Computed values

AgCuHg (space group Imma) by MACE-MPA-0 (machine-learned potential) -> E_f 0.2 eV per atom
Cs₃Mn₂F₇ (space group I4/mmm) by PBE+U -> E_f -3.0 eV per atom
ordered Mg₀.₃₇₅Zn₀.₆₂₅O (space group P3m1), P3m1-ordered, unlike-pair fraction 38% by PBEsol -> E_f -1.9 eV per atom
Ba₃GeO₅ (space group I4/mcm) by LDA -> E_f -2.8 eV per atom
TiTaCo₆ (space group P4/mmm) by PBE (remark: doubtful: it includes the strain energy of another functional's geometry) -> E_f -0.2 eV per atom
CsSb₄F₁₃ (space group I4̄) by SevenNet-0 (machine-learned potential) -> E_f -2.4 eV per atom
YInAl₂O₆ (space group P3̄m1) by MACE-MPA-0 (machine-learned potential) -> E_f -2.9 eV per atom
Zn4CuGaO6 (space group P2/m) by PBEsol -> E_f -1.3 eV per atom
ScTaO4 (space group Pc) by SCAN (remark: doubtful: it includes the strain energy of another functional's geometry) -> E_f -3.5 eV per atom
hafnium germanate (space group Pmmn) by LDA (remark: doubtful: it includes the strain energy of another functional's geometry) -> E_f -2.7 eV per atom
VSiC₂ (space group P6₃mc) by PET-MAD-S 1.6 (machine-learned potential) -> E_f -0.1 eV per atom
BSbO₄ (space group I4̄) by SevenNet-0+D3(BJ) (machine-learned potential) -> E_f -1.7 eV per atom
CdZnS2 (space group P3m1), P3m1 order with 12% unlike pairs by PET-MAD-S 1.6 (machine-learned potential) -> E_f -0.9 eV per atom
ordered PbZr₀.₅Ti₀.₅O₃ (space group P4/mmm) by PBEsol -> E_f -2.4 eV per atom
ordered TiSi₀.₈₇₅Ge₀.₁₂₅ (space group Fmmm) by PW91 (remark: doubtful: it includes the strain energy of another functional's geometry) -> E_f -0.5 eV per atom
ZrNb5CN5 (space group P3m1) by PET-MAD-S 1.6 (machine-learned potential) -> E_f -1.3 eV per atom
zirconium silicate (space group F4̄3m) by PBE (remark: doubtful: it includes the strain energy of another functional's geometry) -> E_f -3.0 eV per atom [experimental value: ZrSiO4 (I41/amd): formation enthalpy -2035 kJ/mol (powder, 298 K, oxide melt solution calorimetry)]
In₂Ga₂NSb₃ (space group R3m) by MACE-MPA-0 (machine-learned potential) -> E_f 0.1 eV per atom
Ag₂YAuCl₆ (space group Fm3̄m) by SevenNet-0 (machine-learned potential) -> E_f -0.8 eV per atom
W4Re (space group R-3m) by PET-OMat-S (machine-learned potential) -> E_f 0.0 eV per atom
LiAgIn₂S₄ (space group I4̄) by PBEsol -> E_f -0.7 eV per atom
PbBi₂SnO₆ (space group R3) by rSCAN (remark: doubtful: it includes the strain energy of another functional's geometry) -> E_f -1.4 eV per atom
NbMo₃SSe₇ (space group P3m1) by rev-vdW-DF2 (remark: doubtful: it includes the strain energy of another functional's geometry) -> E_f -0.7 eV per atom
Zn₆SSe₅ (space group Cm) by r2SCAN -> E_f -0.9 eV per atom